{"compound": "K₄PtNiH₄", "space_group": "#123", "system": "(110) facet, slab thickness = 5.7 Å", "method": "PBE", "calculated band gap [eV]": 0.33}
{"compound": "CaHfNi₂C₂", "space_group": "#115", "system": "neutral Ni on the C site, supercell size: 24 atoms, reference: pure elements", "method": "LDA", "formation energy [eV]": 2.79}
{"compound": "La2Si2O7", "space_group": "P21/m", "system": "Cl substituting for O (site 4 of 5), 1 in 28", "method": "r2SCAN", "remark": "doubtful", "substitution energy [eV]": 5.71}
{"compound": "potassium germanium fluoride", "space_group": "#147", "system": "neutral F monovacancy, 27-site supercell", "method": "r2SCAN", "mean outward shift of the defect site's first shell of neighbours [Å]": -0.086, "largest shift of a host atom [Å]": 0.169}
{"compound": "NbNiSi", "space_group": "#216", "system": "(110) facet, slab thickness = 10.0 Å", "method": "PBEsol", "remark": "doubtful: it includes the strain energy of another functional's geometry", "surface energy [J/m²]": 2.06}
{"compound": "InPb", "space_group": "#12", "method": "SevenNet-0 (machine-learned potential)", "formation energy [eV per atom]": 0.00, "lab value": "InPb (alloy, Fm-3m): formation enthalpy = 2.594 kJ/mol (315 K, liquid tin solution calorimetry)"}
{"compound": "ordered CdI₁.₅Cl₀.₅", "space_group": "#166", "system": "two-dimensional (2D) nanosheet, layer count 3", "method": "optB86b-vdW", "ionization potential [eV]": 6.44}
{"compound": "ordered Hg₀.₄Zn₀.₆S", "space_group": "#160", "method": "PBEsol", "lattice constant a [Å]": 3.906, "lattice constant c [Å]": 48.84, "density [g/cm³]": 5.848, "mean distance to the nearest neighbour [Å]": 2.372, "shortest distance between two atoms [Å]": 2.309}